Simulation summary

crystal & symmetry & theory & formation energy [eV/atom] & experiment \\
\hline
InMo$_3$N$_5$ & C2/m, #12 & r²SCAN & -0.36 & - \\
NbMnAuSnSi & Pm, #6 & r²SCAN & -0.24 & - \\
MoAu$_5$P$_4$ & P4/mmm, #123 & r²SCAN+rVV10 & -0.01 & - \\
NiAs$_2$S$_4$ & Pbam, #55 & r²SCAN+rVV10 & -0.22 & - \\
Ge$_3$Se$_4$ & C2/m, #12 & r²SCAN+rVV10 & -0.14 & - \\
CaCdTe$_2$ & P-42$_1$m, #113 & r²SCAN & -1.14 & - \\
Co$_3$Ni$_3$C & P-3m1, #164 & PBEsol & 0.09 & - \\
Ta5AuC4 & R-3m & r²SCAN & -0.61 & - \\
AuInMoS4 & P1 & r²SCAN+rVV10 & -0.65 & - \\
Co$_{12}$Pd$_4$N$_3$ & I4/mmm, #139 & r²SCAN & 0.00 & - \\
In$_2$NbO$_3$ & P-3, #147 & r²SCAN & -1.86 & - \\
Cu$_3$ZrO$_5$ & P2$_1$/c, #14 & r²SCAN & -1.72 & - \\
Ba$_2$SrPb$_2$Sn$_4$ & C2/m, #12 & r²SCAN+rVV10 & -0.65 & - \\
FeB-type YPt & Pnma & r²SCAN & -1.35 & formation enthalpy -208 kJ/mol, or -1.078 eV/atom (powder, direct synthesis calorimetry at 1473 K) \\
In$_2$Ge$_2$S$_3$ & P3m1, #156 & r²SCAN+rVV10 & -0.53 & - \\
Cr2NbO6 & P21 & r²SCAN+U & -2.52 & - \\